Crystal; Space group; System; Theory; Remark; Volume per atom [Å³/atom]; experiment
AlGeTaO6; P4_2nm; -; SevenNet-0 (machine-learned potential); -; 10.3; -
BiAgSiSe4; I-4; -; r²SCAN-L; -; 27.9; -
ordered In0.25Ga0.75As0.25P0.25Sb0.5; I2_12_12_1; -; MACE-MPA-0 (machine-learned potential); -; 27.4; -
zinc-blende InSb; F-43m; (110) plane strained biaxially by +1.6%; TPSS; -; 36.7; unstrained InSb (F-43m): volume = 33.85 Å³/atom (diffraction)
CoIr2Mo; Amm2; -; HSE; doubtful; 13.7; -
Fe6CoW; Fmmm; -; EAM (force field); doubtful: it relaxed to a cell whose proportions differ from the given one's by over 8%; 11.9; -
MoAlF6; Fm-3m; -; GGA-PBEsol; -; 14.3; -
Ga2Al2BP5; R3m; ordered R3m structure with 29% unlike-atom pairs; r²SCAN; -; 18.7; -
MnCaF6; P312; -; MACE-MPA-0 (machine-learned potential); -; 14.5; -
AlSc4AgSe8; P-42m; uniaxially strained by -2.4% along [100]; SevenNet-l3i5 (machine-learned potential); -; 30.4; -
C5H4Br2OS2; C2/c; at 2 gigapascals; r²SCAN+D3(BJ); -; 13.3; C5H4Br2OS2 (C2/c) at ambient pressure: volume = 15.00 Å³/atom (100 K, diffraction)
Ba3N2; P-3m1; -; HSE; -; 30.9; -